- tetragonal Gd3Si6N11 in P4bm: an estimate of Ce³⁺'s light (r²SCAN+U ΔSCF and a learned potential's force constants, scaled to measurement) estimated energy of Ce³⁺'s 5d-4f emission 2.12 eV
- monoclinic Cu12Zn6Ge5PoSe24 in C2: hybrid DFT (HSE06) calculated band gap 0.92 eV
- Na7Fe9O18 in P-1, (001) surface: r²SCAN+U+rVV10 ionization energy 6.45 eV
- orthorhombic LaYO3 in Pnma, neutral O vacancy, O-rich: hybrid DFT (HSE06) formation energy 6.57 eV
- trigonal Hf3V6C8 in P-31m, treated as non-magnetic: DFT (r2SCAN) density 8.52 g/cm³, cohesive energy 7.09 eV/atom, states at Fermi level 0.278 per eV per atom
- BaLa2ZnO5 in I4/mcm: DFT (r2SCAN) formation energy -3.07 eV per atom
- trigonal LaYb3H9 in P3m1: DFT (r2SCAN) (remark: the magnetic order is undecided) magnetic moment 0.05 μB per atom
- orthorhombic Ba2NbVC2N2 in Pmma: DFT (r2SCAN) density 5.91 g/cm³, energy above competing phases 114 meV/atom, cohesive energy 5.77 eV/atom, states at Fermi level 0.10 per eV per atom
- hexagonal VRe5N3 in P63mc: hybrid DFT (HSE06) calculated band gap 0.00 eV
- monoclinic Cu13Ta2Nb10O36 in C2/m: DFT (r2SCAN) volume 13.7 Å³ per atom
- orthorhombic HfTiBC in Cmcm: DFT (r2SCAN) magnetic moment 0.00 μB per atom
- orthorhombic niobium pentoxide in Pbam, (110)-oriented surface: r²SCAN+rVV10 (remark: about 0.8 eV more on a face of like energy) semilocal ionisation energy 6.68 eV, semilocal electron affinity 4.61 eV; vs experiment: Nb2O5 (phase not stated): ionisation energy 7.79 eV, electron affinity 4.25 eV
- calcite-type vanadium borate in R-3c: r²SCAN+U formation energy -2.64 eV per atom
- monoclinic CsHf4O7N in C2/c: DFT (PBEsol) formation energy -3.04 eV per atom
- hexagonal Th6PtCd2 in P-62m: DFT (r2SCAN) formation energy -0.33 eV per atom
- LaRh2B2 in Fddd: DFT (r2SCAN) volume 15.1 Å³ per atom
- monoclinic Bi2ZnTiMoO9 in Cm: hybrid DFT (HSE06) calculated least direct gap 3.08 eV, calculated band gap with spin-orbit coupling 2.65 eV
- InNbMoO7 in P-3: r²SCAN+rVV10 calculated band gap 3.50 eV
- YSbO2S in Pnma: HSE06+D3 calculated least direct gap 2.88 eV, calculated band gap with spin-orbit coupling 2.54 eV, density 5.35 g/cm³, energy above competing phases 148 meV/atom
- orthorhombic Zn2InPN4 in Pmn21: hybrid DFT (HSE06) formation energy -0.36 eV per atom
- hexagonal silica in P6/mmm: DFT (r2SCAN) electronic permittivity by r2SCAN 2.04; vs experiment: SiO2 (amorphous): electronic permittivity 2.25
- tetragonal Li5Tl4Ag4Zn2In5S20 in I-4: r²SCAN+rVV10 volume 23.2 Å³ per atom
- hexagonal GST124 in R-3m: r²SCAN+D4 bulk modulus 31 GPa
- monoclinic KMo2O4F5 in P21/m, (010)-oriented surface: r²SCAN+rVV10 semilocal electron affinity 5.98 eV, semilocal ionisation energy 9.31 eV